Simulation summary

- Sn3ZnO4 (Cmmm): LAK electronic density of states near the Fermi level (within about 0.2 eV) 0.248 states/eV per atom
- delta1-molybdenum mononitride, (0001) biaxial strain, ε = +0.8%: rSCAN electronic density of states near the Fermi level (within about 0.2 eV) 0.538 states/eV per atom, average band velocity magnitude at E_F 6.351 10⁵ m/s, elastic strain energy 2.527 meV per atom, mean biaxial stress (tension positive) 5.194 GPa
- hafnium zirconate (I41/a), biaxially strained by +4.5% in the (001) plane, cell otherwise fixed: HSE06@PBE calculated bandgap 5.51 eV
- stage-2 lithiated graphite (LiC12): PBE+D3(BJ) electronic density of states near the Fermi level (within about 0.4 eV) 0.128 states/eV per atom
- CdAu2SiS4 (I-42m), under 4 GPa pressure: DFT (r2SCAN) a-axis length 5.529 Å, c-axis length 10.90 Å, density ρ 6.603 g/cm3, average distance from each atom to its closest neighbor 2.257 Å, mean Cd-site bond distance (CN = 4) 2.529 Å
- MoTiCN (P3m1): rSCAN (remark: doubtful: it includes the strain energy of another functional's geometry) ΔE_f -0.68 eV/atom
- Pb2TiSnO6 (lead titanium tin oxide) (Pmm2), under 2 GPa pressure: SCAN calculated bandgap 2.80 eV
- CsH2SbO4 (P21), cell parameters taken from CsH2PO4: PBE+D3(BJ) calculated smallest direct gap 2.678 eV
- calcite-type scandium orthoborate: DFT (PBE) calculated bandgap 4.18 eV
- PtVGeSi (Pm), +1.5% biaxial strain in the (001) plane: rev-vdW-DF2 electronic density of states near the Fermi level (within about 0.2 eV) 0.663 states/eV per atom, elastic strain energy 4.637 meV per atom, mean biaxial stress (tension positive) 2.892 GPa
- CuTaS3 (copper tantalum sulfide) (Pnma): DFT (PBEsol) average volume per atom 19.0 Å^3/atom [measured: volume = 19.80 Å³/atom (diffraction)]
- TiBr4 (C2/c), -1.2% biaxial strain in the (001) plane: DFT (PBE) orientationally averaged effective hole mass (harmonic average) 0.917 m_e
- Mg2HfSnO6 (magnesium hafnium tin oxide) (P4/mmm): HSE06@PBE calculated bandgap 2.24 eV
- Na2TaNbO6 (sodium tantalum niobium oxide) (Amm2), [010] axis strained uniaxially by +0.8%: DFT (PBE) distance from Ta to its farthest first-shell neighbor 2.085 Å, mean strain normal to the load axis -0.220 %
- Nb4CN3 (Cmmm): DFT (PBEsol) electronic density of states near the Fermi level (within about 0.2 eV) 0.416 states/eV per atom
- Sr2TiSnO6 (P4/mmm): LAK calculated smallest direct gap 3.425 eV